Compound  Space group  Case  observed  Functional  net magnetic moment μ [Bohr magnetons per atom]
rhombohedral PbMnO3  R-3, #148  -  -  vdW-DF2  0.00
MnAl  P4/mmm  at 5 GPa  -  HSE06  1.81
Cu3Au-type InNi3  -  -  -  BEEF-vdW  0.17
orthorhombic FeMnB2  Amm2, #38  under biaxial strain of +4.5% in the (001) plane  unstrained FeMnB2 (alloy, Pnma): saturation moment per atom = 0.6816 μB (magnetometry)  LDA  0.83
tetragonal Ni5PdPtFe  P4/mmm, #123  -  -  r2SCAN  0.91
rhombohedral Ga3Co4Mn  R-3m, #166  -  -  HISS  1.43
orthorhombic IrCoHf2Zr2Si4  C222, #21  -  -  LDA  0.08
tetragonal Al3Rh2Mn  P4/mmm, #123  under biaxial strain of +3% in the (110) plane  -  MS1  0.36
rhombohedral PdFe7  R-3m, #166  -  -  PBEsol+SOC  2.35
monoclinic NiCuGe3O8  Cm, #8  under biaxial strain of -1.5% in the (100) plane  -  r2SCAN+rVV10  0.23
cubic InCu4Mn  F-43m, #216  -  -  WC  0.67
triclinic In2MnS2Se2  P1, #1  lattice fixed to that of MnGa2S2Se2  -  vdW-DF-cx+U  0.71